Benchmark for C9H8INO2S (P-1)

Volume: expt.: 12.69 Å³/atom (298 K, diffraction) | calculated: r2SCAN+rVV10 11.75 Å³/atom; HSE06+D3(BJ) 12.07 Å³/atom; r2SCAN+D3(BJ) 11.94 Å³/atom; PET-MAD-S 1.6+D3(BJ) (machine-learned potential) 12.1 Å³/atom; rVV10 11.81 Å³/atom